Simulation summary

Compound	Symmetry	measured	Functional	Result
CaIrSn	P4/nmm	-	r2SCAN+rVV10	λ_dip (reflectance) 440 nm; dip reflectance 38 %
Mo5O12F3	P1	-	HSE06 hybrid DFT	maximum magnitude of the atomic-sphere moment μ(Mo) 0.56 μ_B
La3Cu4Ga2	C2/m, #12	-	r2SCAN meta-GGA	unscreened Drude ħω_p 3.33 eV; minimum unscreened plasma energy over polarizations 2.64 eV; lowest plasmon frequency 12.50 eV; plasmonic quality factor −ε_1/ε_2 at 633 nm 0.47; solar absorptance of an opaque sample 38 %; luminous transmittance of a 10 nm thick film 33 %
ZrO2	Pnma	ZrO2 (P21/c): volume = 11.72 Å³/atom (diffraction)	r2SCAN meta-GGA	volume per atom 11 Å³/atom
Sr4CuAu3	Pmm2, #25	-	r2SCAN meta-GGA	number of 3d electrons per copper atom in filled states 9.9; occupied Cu 3d band centre relative to E_F -2.74 eV; number of 5d electrons per gold atom in filled states 9.9; occupied Au 5d band centre relative to E_F -4.79 eV
NiPtTe4	P2/m, #10	-	r2SCAN+rVV10	imaginary part of the interband dielectric function at 0.5 eV 72; imaginary part of the interband dielectric function at 0.75 eV 44; imaginary part of the interband dielectric function at 1 eV 39; imaginary part of the interband dielectric function at 1.25 eV 37; imaginary part of the interband dielectric function at 1.5 eV 33; imaginary part of the interband dielectric function at 2 eV 25
RuAl8	I4/mmm, #139	-	r2SCAN meta-GGA	unscreened Drude ħω_p 6.20 eV; minimum unscreened plasma energy over polarizations 5.61 eV; lowest plasmon frequency 17.28 eV; plasmonic quality factor −ε_1/ε_2 at 633 nm 0.51; solar absorptance of an opaque sample 26 %; luminous transmittance of a 10 nm thick film 14 %
CoAl5	I4/mcm	-	r2SCAN meta-GGA	imaginary part of the interband dielectric function at 3 eV 34; imaginary part of the interband dielectric function at 5 eV 7.7